| formula | space group | case | functional | remark | highest Γ-point phonon frequency [cm-1] | experiment |
|---|---|---|---|---|---|---|
| high quartz (SiO2) | - | +1.5% biaxial strain in the (0001) plane | non-SCC DFTB (tight binding) | without LO-TO splitting | 1197 | unstrained SiO2 (P42/mnm): highest zone-centre phonon = 966.2 cm⁻¹ (Raman) |
| SiZrO4 | Cmmm | - | SevenNet-l3i5 (machine-learned potential) | without LO-TO splitting | 791 | SiZrO4 (zircon, tetragonal, I41/amd): highest zone-centre phonon = 1008 cm⁻¹ (Raman spectroscopy) |
| CoNi3Si8 | Pmmm | - | PBE | without LO-TO splitting | 413 | - |
| CdI2-type HfSe2 | - | +0.8% uniaxial strain along [11-20] | PBE+D3(BJ) | without LO-TO splitting | 218 | - |
| NaTl-type LiIn | - | - | PBE | without LO-TO splitting | 266 | - |
| corundum-type Ga2O3 | - | - | PBEsol | without LO-TO splitting | 669 | Ga2O3 (corundum, R-3c): highest zone-centre phonon = 686.7 cm⁻¹ (film, Raman scattering) |
| YInGa2O6 | R3 | - | PBEsol | without LO-TO splitting | 621 | - |
| Zr4CAs4 | I4/mmm | -2.4% biaxial strain in the (001) plane | PBEsol | without LO-TO splitting | 440 | - |
| C40 CrSi2 | P6222 | +3% uniaxial strain along [0001] | r2SCAN | without LO-TO splitting | 473 | CrSi2 (P6222): highest zone-centre phonon = 456 cm⁻¹ (the highest Raman-active mode, at 295 K, by Raman spectroscopy, on a single crystal) |
| half-Heusler HfNiSi | - | - | SevenNet-0 (machine-learned potential) | without LO-TO splitting | 262 | - |
| ordered Cd0.8Hg0.2Se | I-4 | - | PBEsol | without LO-TO splitting | 190 | - |
| WS2 | P6_3/mmc | -1% biaxial strain in the (0001) plane | PET-OMat-S+D3(BJ) (machine-learned potential) | without LO-TO splitting | 442 | WS2 (P63/mmc): highest zone-centre phonon = 438 cm⁻¹ (at 300 K, by infrared reflectance, on a pressed pellet) |